Simulation summary

r2SCAN predicts that tetragonal Cu₆TaW (space group P4/mmm, #123) has a calculated band gap of 0.00 eV.

HSE06@PBE predicts that trigonal AlO₃Y (space group P3m1, #156) ((0001) plane strained biaxially by +1%) has a calculated band gap of 4.54 eV.

LDA+SOC predicts that trigonal GeS₃Zn₂ (space group P3m1, #156) has a calculated band gap of 0.83 eV.

r2SCAN+rVV10 predicts that tetragonal Bi₂OTe₂ (space group P4/nmm, #129) has a calculated band gap of 0.71 eV.

LDA predicts that TiAs (space group P63/mmc) (+2% biaxial strain in the (0001) plane, other dimensions held) has a calculated band gap of 0.00 eV.

HSE06@PBE predicts that rhombohedral BaC₂MgO₆ (space group R3̄m, #166) ((101̄0) plane strained biaxially by +2.25%) has a calculated band gap of 6.15 eV.

rev-vdW-DF2 gives monoclinic Si₆TiWZr (space group P2, #3) ((001) plane strained biaxially by +1.5%) a calculated band gap of 0.00 eV.

When InAs (wurtzite, P63mc) is measured, the band gap is 0.44 eV (nanostructure, 300 K, polarized photocurrent spectroscopy). PBE0 predicts that InAs (space group P63mc) (on the lattice of InP) has a calculated band gap of 1.87 eV.

HSE03 predicts that trigonal Au₂Br₂ClNa (space group P3m1, #156) (0.5 GPa) has a calculated band gap of 0.84 eV.

LDA gives orthorhombic As₃GaIn₂ (space group Imm2, #44) (in the unit cell of In₂GaSb₃) a calculated band gap of 0.00 eV.

When GeS0.25Se0.75 (alloy, Pnma) is measured, the band gap is 1.27 eV (nanostructure, diffuse reflectance). LDA gives monoclinic Ge₄SSe₃ (space group Pm, #6) ((001) plane strained biaxially by -1.6%) a calculated band gap of 0.43 eV.

PBE predicts that rhombohedral Cd₃Pr (space group R3̄m, #166) ((0001) plane strained biaxially by -1%) has a calculated band gap of 0.00 eV.

rev-vdW-DF2 predicts that CdHgH2F2 (space group Cmmm) has a calculated band gap of 0.00 eV.

Experimentally, unstrained GeS2 (amorphous) has an optical gap of 3.07 eV. PBE0@PBE predicts that germanium(IV) sulfide-II ((110) plane strained biaxially by -1%) has a calculated band gap of 4.12 eV.

HSE06 predicts that a 2D sheet of NiO (nickel(II) oxide) has a calculated band gap of 0.00 eV.

HSE03 predicts that orthorhombic GeO₄Si (space group Cmmm, #65) has a calculated band gap of 4.41 eV.

r2SCAN predicts that a 2D sheet of SSeTa (in the unit cell of MoSSe) has a calculated band gap of 0.00 eV.

LDA gives hexagonal Fe₃GaZr₂ (space group P6₃/mmc, #194) a calculated band gap of 0.00 eV.

Experimentally, W2C (orthorhombic, Pbcn) has a band gap of 0 eV (metallic, no gap). revTPSS gives alpha-W2C (space group P-3m1) a calculated band gap of 0.00 eV.

HSE06@PBE predicts that KBiSn2O6 (space group P4/mmm) has a calculated band gap of 3.32 eV.

In the lab, unstrained ZnSe (wurtzite, P63mc) shows a band gap of 2.8 eV (300 K, direct). HSE06@PBE predicts that ZnSe (space group P63mc) (on the lattice of ZnS) has a calculated band gap of 3.20 eV.

LDA predicts that orthorhombic PdPtTi₂ (space group Pmm2, #25) has a calculated band gap of 0.00 eV.

mBJ gives orthorhombic Al₄As₃P (space group Amm2, #38) a calculated band gap of 2.09 eV.

Measurements on LaScO3 (Pnma) find a band gap of 6.0 eV (onset of optical conductivity). HSE06 predicts that hexagonal LaScO₃ (lanthanum scandate) (space group P6₃/mmc, #194) has a calculated band gap of 4.92 eV.